Calculated properties

Compound; Symmetry; Case; Method; Remark; Result; measured
NbSiC2; P3m1; -; SevenNet-0 (machine-learned potential); -; "shear modulus (Hill average) 63.90 GPa; Young's modulus (Hill average) 173.8 GPa; elastic constant C11 312.5 GPa; elastic constant C12 150.8 GPa; elastic constant C13 164.9 GPa; elastic constant C33 280.9 GPa"; -
Bi₂Sb₂Se₃Te₃; Pm, monoclinic; -; PET-MAD-S 1.6+D3(BJ) (machine-learned potential); -; "shear modulus (Hill average) 16.76 GPa; Young's modulus (Hill average) 42.40 GPa; Poisson's ratio (Hill average) 0.265; longitudinal speed of sound in a polycrystal 2.762 km/s; transverse speed of sound in a polycrystal 1.561 km/s; elastic Debye temperature 164.7 K"; -
Ti₂ZrS₆; P-3m1, trigonal; -; MACE-MPA-0+D3(BJ) (machine-learned potential); -; "shear modulus (Hill average) 25.29 GPa; Young's modulus (Hill average) 63.49 GPa; elastic constant C11 154.4 GPa; elastic constant C12 33.38 GPa; elastic constant C13 13.99 GPa; elastic constant C33 40.70 GPa"; -
Janus SnSSe; P3m1, trigonal; -; MACE-MPA-0+D3(BJ) (machine-learned potential); -; "shear modulus (Hill average) 19.48 GPa; Young's modulus (Hill average) 48.66 GPa; elastic constant C11 109.7 GPa; elastic constant C12 37.78 GPa; elastic constant C13 8.34 GPa; elastic constant C33 30.37 GPa"; -
CuAsN₂; I-42d, tetragonal; -; PET-MAD-S 1.6 (machine-learned potential); -; "shear modulus (Hill average) 76.07 GPa; Young's modulus (Hill average) 197.6 GPa; elastic constant C11 222.3 GPa; elastic constant C12 134.6 GPa; elastic constant C13 129.2 GPa; elastic constant C33 242.6 GPa"; -
TaNbC; P3m1; -; PET-OMAD-S (machine-learned potential); -; "shear modulus (Hill average) 91.03 GPa; Young's modulus (Hill average) 238.5 GPa; elastic constant C11 384.7 GPa; elastic constant C12 107.4 GPa; elastic constant C13 131.2 GPa; elastic constant C33 372.8 GPa"; -
Cd₃HgTe₂Se₂; Pm, monoclinic; -; PET-OMAD-S (machine-learned potential); -; "shear modulus (Hill average) 12.96 GPa; Young's modulus (Hill average) 35.47 GPa"; -
HfSiC₂; P6₃mc, hexagonal; -; PET-OMAD-S (machine-learned potential); -; "shear modulus (Hill average) 56.20 GPa; Young's modulus (Hill average) 151.4 GPa; elastic constant C11 270.9 GPa; elastic constant C12 107.4 GPa; elastic constant C13 103.0 GPa; elastic constant C33 320.1 GPa"; -
CdMnO₂; R-3m, rhombohedral; -; MACE-MPA-0 (machine-learned potential); not the ground state; "shear modulus (Hill average) 50.14 GPa; Young's modulus (Hill average) 135.0 GPa; elastic constant C11 232.8 GPa; elastic constant C12 125.2 GPa; elastic constant C13 99.65 GPa; elastic constant C33 212.7 GPa"; -
La₂GeCl₂; R-3m, rhombohedral; -; MACE-MPA-0+D3(BJ) (machine-learned potential); -; "shear modulus (Hill average) 13.57 GPa; Young's modulus (Hill average) 35.42 GPa; elastic constant C11 70.04 GPa; elastic constant C12 28.16 GPa; elastic constant C13 16.04 GPa; elastic constant C33 34.21 GPa"; -
hafnium silicate (HfSiO₄); F-43m, cubic; -; SevenNet-l3i5 (machine-learned potential); -; "shear modulus (Hill average) 22.31 GPa; Young's modulus (Hill average) 62.59 GPa; elastic constant C11 127.1 GPa; elastic constant C12 97.27 GPa; elastic constant C44 29.22 GPa"; HfSiO4 (I41/amd): Young's modulus = 297 GPa (powder, nanoindentation)
Sn₅Ge₄C; R3m, rhombohedral; -; GFN1-xTB (tight binding); -; "shear modulus (Hill average) 15.14 GPa; Young's modulus (Hill average) 42.27 GPa; elastic constant C11 79.82 GPa; elastic constant C12 58.50 GPa; elastic constant C13 54.01 GPa; elastic constant C33 127.1 GPa"; -
GeSSe; P3m1, trigonal; -; SevenNet-l3i5+D3(BJ) (machine-learned potential); -; "shear modulus (Hill average) 20.20 GPa; Young's modulus (Hill average) 51.36 GPa; elastic constant C11 113.5 GPa; elastic constant C12 42.72 GPa; elastic constant C13 15.93 GPa; elastic constant C33 33.08 GPa"; -
PZT 50/50 (Pb₂ZrTiO₆); P4/mmm, tetragonal; -; SevenNet-0 (machine-learned potential); -; "shear modulus (Hill average) 74.56 GPa; Young's modulus (Hill average) 194.3 GPa; elastic constant C11 261.6 GPa; elastic constant C12 127.3 GPa; elastic constant C13 104.3 GPa; elastic constant C33 281.3 GPa"; PbZr0.5Ti0.5O3 (alloy): shear modulus = 30 GPa (ceramic, sample possibly porous)
Ga2AsSb; P-4m2; on the lattice of In2AsSb; DFT (PBEsol); doubtful; "shear modulus (Hill average) 24.65 GPa; Young's modulus (Hill average) 51.22 GPa; elastic constant C11 53.38 GPa; elastic constant C12 -2.24 GPa; elastic constant C13 3.95 GPa; elastic constant C33 48.65 GPa"; -
MgCuZnO3; P3m1; -; MACE-MPA-0 (machine-learned potential); -; "shear modulus (Hill average) 31.29 GPa; Young's modulus (Hill average) 86.14 GPa; elastic constant C11 182.9 GPa; elastic constant C12 100.5 GPa; elastic constant C13 76.94 GPa; elastic constant C33 173.7 GPa"; -